{"compound": "ilmenite CdSnO3", "space_group": "R-3", "system": "-0.75% uniaxial strain along [11-20]", "method": "DFT-r2SCAN", "theoretical minimum direct band gap [eV]": 1.896, "lab value": "unstrained CdSnO3 (ilmenite, R-3): band gap 3.07 eV"}
{"compound": "TlScZnSSe3", "space_group": "P1", "method": "DFT-HSE06", "theoretical minimum direct band gap [eV]": 2.258}
{"compound": "Sr3Ti2SnO9", "space_group": "P-3m1", "method": "HISS", "theoretical minimum direct band gap [eV]": 5.084}
{"compound": "Al3B2P3As2", "space_group": "R3m", "system": "(0001)-plane biaxial strain: +0.75%", "method": "HSEsol", "theoretical minimum direct band gap [eV]": 1.323, "total energy per atom referenced to zero strain [meV per atom]": 1.298, "average in-plane stress (tensile positive) [GPa]": 1.572}
{"compound": "ditantalum pentoxide", "space_group": "Cmmm", "system": "(100)-plane biaxial strain: +3.6%", "method": "vdW-DF-cx", "theoretical minimum direct band gap [eV]": 2.504, "lab value": "unstrained Ta2O5 (Amm2): band gap 4.0 eV (powder, diffuse reflectance)"}
{"compound": "ordered In0.5Al0.5P0.5Sb0.5", "space_group": "P3m1", "system": "in the InAlAsSb lattice", "method": "DFT-HSE06", "theoretical minimum direct band gap [eV]": 0.537}
{"compound": "La2SrS2F4", "space_group": "I4/mmm", "system": "(001)-plane biaxial strain: -1%", "method": "HISS+SOC", "theoretical minimum direct band gap [eV]": 2.991, "total energy per atom referenced to zero strain [meV per atom]": 1.862, "average in-plane stress (tensile positive) [GPa]": -1.680}
{"compound": "AuBa2P", "space_group": "R3m", "method": "WC", "theoretical minimum direct band gap [eV]": 0.826}
{"compound": "AlTlS2", "space_group": "I-4m2", "system": "in the KAlS2 lattice", "method": "DSH", "theoretical minimum direct band gap [eV]": 3.145}
{"compound": "tellurium(VI) oxide", "space_group": "R-3c", "system": "(0001)-plane biaxial strain: -1%", "method": "TM", "theoretical minimum direct band gap [eV]": 1.635}
{"compound": "K2CdGeS4", "space_group": "I-4", "method": "rev-vdW-DF2", "theoretical minimum direct band gap [eV]": 2.072}
{"compound": "CrF6", "space_group": "R-3", "system": "at 4 GPa", "method": "r2SCAN+rVV10", "remark": "doubtful", "theoretical minimum direct band gap [eV]": 2.113}